First-principles data

Compound	Space group	System	Method	Result	experiment
silver nitrate	R3c, #161	-	HSE	calculated direct band gap 3.74 eV; bandgap calculated with spin–orbit coupling (SOC) 3.51 eV	-
distorted antiperovskite Ca$_{3}$AsN	-	neutral missing nitrogen atom, N-rich	r2SCAN+rVV10	ΔE$_{f}$ 3.82 eV	-
Be$_{2}$ZnSe$_{3}$	Cc, #9	neutral missing selenium atom	r2SCAN+rVV10	vacancy-induced change in total magnetic moment 0.00 μB	-
Fe$_{2}$Ta	P6$_{3}$/mmc, #194	-	r²SCAN	shear modulus 103 GPa; elastic modulus 263 GPa	Young's modulus = 282 GPa (nanoindentation)